r2SCAN+rVV10 predicts that orthorhombic RbKPdP2 (Cmc2_1) has a volume of 24 Å³/atom.

HSE06 gives monoclinic ordered SnAs1.5P0.5 (Cm) a volume of 28 Å³/atom.

r2SCAN+rVV10 gives rhombohedral TlCu3In6SnTe13 (R3) a volume of 33 Å³/atom.

r2SCAN+rVV10 gives rhombohedral Be2PF (R-3m) a volume of 13 Å³/atom.

r2SCAN gives half-Heusler HfPtGe a volume of 19 Å³/atom.

r2SCAN+D4 predicts that trigonal LiY2NCl2 (P-3m1) has a volume of 17 Å³/atom.

r2SCAN predicts that VO (Cmcm) has a volume of 10 Å³/atom. In experiments on VO (Fm-3m), the volume is 8.57 Å³/atom (diffraction).

PBEsol predicts that tetragonal PbLuMn2Te8 (P4mm) has a volume of 30 Å³/atom.

r2SCAN gives rhombohedral NdCr(BO3)2 (R-3) a volume of 11 Å³/atom.

r2SCAN gives tetragonal Pd5Cd2In2 (I4/mmm) a volume of 17 Å³/atom.

r2SCAN+rVV10 predicts that As2Se5 (Ama2) has a volume of 29 Å³/atom.

HSE06+D3 gives rhombohedral Bi3InS6 (R3m) a volume of 24 Å³/atom.

r2SCAN+rVV10 predicts that ScSI (Pmmn) has a volume of 29 Å³/atom.

HSE06 predicts that rhombohedral ZrSnN2 (R3m) has a volume of 17 Å³/atom.

r2SCAN gives monoclinic Si29C31 (Cm) a volume of 10 Å³/atom.

r2SCAN predicts that hexagonal Ti2SiN (P6_3/mmc) has a volume of 12 Å³/atom.

r2SCAN+rVV10 gives tetragonal KNaMg2H2F4 (P4/mmm) a volume of 12 Å³/atom.

r2SCAN gives monoclinic Cs3KHf2O6 (P2_1/m) a volume of 21 Å³/atom.

r2SCAN gives V2MoTc (Fm-3m) a volume of 14 Å³/atom.

r2SCAN predicts that rhombohedral BS has a volume of 14 Å³/atom.

HSE06 gives trigonal SrGe8 (P-3m1) a volume of 24 Å³/atom.

r2SCAN+rVV10 gives orthorhombic Cs2NaInSb2 (Ibam) a volume of 39 Å³/atom.

r2SCAN gives Sc3Ru3RhSn (R-3m) a volume of 16 Å³/atom.

r2SCAN predicts that tetragonal Li2Te (P4/nmm) has a volume of 22 Å³/atom. In experiments on Li2Te (Fm-3m), the volume is 22.93 Å³/atom (diffraction).